* Ta2NbAu (P4/mmm): PET-MAD-S 1.6 (machine-learned potential) stiffness matrix element C44 70.94 GPa, Poisson's ratio (Voigt–Reuss–Hill average) 0.345, isotropic aggregate V_P 3.964 km/s, polycrystalline shear wave velocity 1.930 km/s, Debye temperature from elastic wave velocities 247.9 K
* SiC (Cmmm), at 9 GPa: PET-MAD-S 1.6+D3(BJ) (machine-learned potential) (remark: doubtful: it relaxed to a cell whose proportions differ from the given one's by over 8%; without LO-TO splitting) highest Γ-point phonon frequency 1447 cm⁻¹ [experimental value: SiC (3-layer polytype, F-43m) at ambient pressure: highest zone-centre phonon = 795 cm⁻¹ (Raman)]
* CMoNTi (P4mm, No. 99): r²SCAN density ρ 7.046 g/cm³, mean NN distance 2.121 Å, unit-cell parameter a 3.043 Å, unit-cell parameter c 8.644 Å, mean distance d_avg of the 6 nearest atoms from the Mo site 2.156 Å
* CdCu2SSeSiTe2 (Cm, No. 8), +3.6% shear strain between [100] and [010]: evGW0@r2SCAN calculated energy gap 0.98 eV
* MgCu3 (I4/mmm): HSE density of states within about 0.2 eV of the Fermi energy 0.255 states/eV per atom, average Fermi velocity 13.22 10⁵ m/s
* MoO4Sr (Cmcm, No. 63): MN12-SX calculated direct gap E_g,dir 5.641 eV
* In2BNAs2 (P3m1): HSE density of states within about 0.2 eV of the Fermi energy 0.085 states/eV per atom, Hill-averaged shear modulus G_H 33.64 GPa, Young's modulus (Voigt–Reuss–Hill average) 89.19 GPa, stiffness matrix element C11 122.7 GPa, stiffness matrix element C12 54.02 GPa, stiffness matrix element C13 56.84 GPa
* Ta3CN2 (Cm): TPSS (remark: doubtful: it includes the strain energy of another functional's geometry) formation energy -0.92 eV per atom